Ca2Sn2AsP, (110) film, about 12 Å thick; r2SCAN meta-GGA; E_vac − EF: 3.95 eV
MoTe₂ [P-6m2]; HSE06 hybrid DFT; theoretical band gap Eg: 1.44 eV [observed: MoTe2 (2H, P63/mmc): band gap 0.88 eV (300 K, infrared measurement at ambient conditions)]
Mg₃BN₃ [P4/mmm]; optB88-vdW (remark: doubtful: the gap is so narrow that the bands may be inverted); reciprocal of the direction-averaged inverse hole effective mass: 0.986 m₀
Ga₂In₃Te₅ [I4/mmm]; DFT-LDA (remark: doubtful: it includes the strain energy of another functional's geometry); formation energy per atom: -0.26 eV per atom
PtSn₄S₈Se₂ [Cm], phosphorus on the selenium site (site 2 of 2), 1-in-4 replacement; PBEsol+SOC; total spin magnetic moment of the cell: 0.995 μ_B; max. atomic spin moment ms: 0.214 μ_B; max. abs. orbital moment on a single atom: 0.005 μ_B
BaSn2Ge2 [I4/mmm], (100) surface, 9.8 Å film; DFT (PBEsol); E_vac − EF: 3.53 eV
Ga₃In₅PAs₇ [Pmm2], zinc on the gallium site (next to 3 As and 1 P), 1-in-6 replacement; DFT-LDA (remark: doubtful: it includes the strain energy of another functional's geometry); energy of substitution: 0.74 eV
Sc5GeTe5 [C2/m], (100) surface, 12.1 Å film; DFT (PBEsol); DOS near EF (about ±0.2 eV): 0.368 states/eV per atom
Fe₆MgP₄ [P-6m2], neutral iron-site vacancy (4-fold site), 33 atoms per supercell; DFT (PBEsol); mean radial shift ⟨Δr⟩ of the defect's first neighbours (negative if inward): 0.017 angstrom; maximum atomic displacement in the host lattice: 0.099 angstrom
C14 Laves phase Co₂Ta, tin on the cobalt site (site 2 of 2), 1-in-24 replacement; r2SCAN meta-GGA; energy of substitution: 0.83 eV
NiCuMg₂Ge₂ (010) surface [Ibam], 18.5 Å thick film; DFT (PBEsol); E_vac − EF: 3.78 eV
Cu2GeSeTe2 [Cm], Pb substituting for Cu, 1 in 12; r2SCAN meta-GGA; cell length a: 7.115 angstrom; b: 12.48 angstrom; lattice parameter c: 6.983 angstrom; ⟨d⟩ from the doped site to its 4 NNs: 3.055 angstrom; volumetric strain based on volume per atom: 2.950 %
Nb₅Te₄ [I4/m], tin on the niobium site (12-fold site), 1-in-15 replacement; DFT (PBEsol); energy of substitution: 1.55 eV
Ni₂ZrSi₂ [P4/nmm]; PET-OMat-S (machine-learned potential); isotropic shear modulus μ (Hill approximation): 59.98 GPa; modulus of elasticity (Hill average): 160.8 GPa; elastic stiffness constant C11: 237.2 GPa; elastic stiffness constant C12: 103.0 GPa; elastic stiffness constant C13: 155.9 GPa; elastic stiffness constant C33: 207.3 GPa
Cu₃PtCo₃ [R3m]; r2SCAN meta-GGA; magnetic moment: 0.83 μ_B/atom
La4Ir2Rh [C2/m]; v2-sregTM; DOS near EF (about ±0.2 eV): 0.620 states/eV per atom